{"compound": "Hf3 O8 Zr1", "space_group": "Pmm2, orthorhombic", "method": "DFT (LDA)", "electron band mass [mₑ]": 0.89}
{"compound": "InN", "space_group": "P63/mmc", "method": "PET-OMat-S (machine-learned potential)", "volume per atom [Å³/atom]": 13, "experimental value": "InN (P63mc): volume 15.39 Å³/atom (diffraction)"}
{"compound": "Al1 Co1 Ta1", "space_group": "Cmmm, orthorhombic", "method": "DFT-PBEsol", "near-Fermi-level density of states (DOS, window half-width ≈ 0.2 eV) [states/eV per atom]": 0.783}
{"compound": "magnesium scandium selenide", "space_group": "Fd-3m, cubic", "system": "lattice parameters set to MgSc2S4 values", "method": "rVV10", "electron band mass [mₑ]": 0.41}